Calculated properties

Calculations on rhombohedral TiF3 with revPBE+D3 yield a spin moment per Ti atom of 0.73 μB.

When Bi2S3 (Pnma) is measured, the static permittivity is 100 (single crystal). With DFT-LDA, we obtain for orthorhombic Bi2S3 a static relative permittivity of 69.

With rVV10, we obtain for orthorhombic CrB a net magnetic moment μ of 0.0 μB per atom.

Experimentally, Ba3Ho2P4S16 (Pbcn) has a volume of 24.58 Å³/atom (293 K, diffraction). Calculations on Ba3Ho2P4S16 (Pbcn) with rVV10 yield a volume per atom of 25 A^3/atom.